Calculated properties

- Pb4Cd2S3Se3 (space group C2/m, monoclinic): r2SCAN calculated band gap E_g 0.73 eV
- CoPdNi2 (space group P4/mmm, tetragonal): HSE06 (remark: doubtful: it relaxed to a cell whose proportions differ from the given one's by over 8%) elastic tensor component C13 93.98 GPa, elastic tensor component C33 198.2 GPa, elastic tensor component C44 69.11 GPa, largest local spin magnetic moment μ_spin 2.527 Bohr magnetons, Poisson's ratio from the Hill-averaged bulk and shear moduli 0.329, aggregate compressional wave velocity V_P 4.935 km s⁻¹
- Zn2Mg2SeTe3 (space group R3m, rhombohedral), under uniaxial strain of +1% in the [11-20] direction: r2SCAN ΔE vs. the undeformed cell 0.498 meV/atom, uniaxial stress (tension positive) 0.541 GPa
- Sn3Pb3S2Se4 (space group C2, monoclinic), +1% equibiaxial strain in (010): TPSSh calculated minimum direct energy gap 0.364 eV
- TiMoHfC3 (space group P3m1, trigonal): PET-OMat-S (machine-learned potential) ΔH_f -0.13 eV atom⁻¹
- In4BPSb4 (space group R3m): PBEsol ΔH_f 0.17 eV atom⁻¹
- Sn3N4 (space group Pnma, orthorhombic): HSE06 calculated band gap E_g 1.40 eV [observed: Sn3N4 (Fd-3m): band gap = 1.6 eV (powder, soft X-ray absorption and emission spectroscopy)]
- rock-salt NbC, under uniaxial strain of +1.5% in the [111] direction: PBEsol volume 11.1 Å^3/atom [observed: unstrained NbC (Fm-3m): volume = 11.16 Å³/atom (diffraction)]
- Ru2Pt (space group I4/mmm, tetragonal): vdW-DF-C09 ΔH_f -0.01 eV atom⁻¹
- Au3Cu (space group Pm-3m), +2% biaxial strain in the (110) plane, other dimensions held: PBEsol lowest optical phonon frequency at Γ (imaginary shown as negative) 73.91 cm^-1
- TiSnO4 (space group Pmma), 2 + 2 superlattice: LAK calculated band gap E_g 2.66 eV
- ordered CaS0.25Se0.75 (space group Cmmm, orthorhombic), -3.6% equibiaxial strain in (001): DD-RSH-CAM calculated minimum direct energy gap 3.324 eV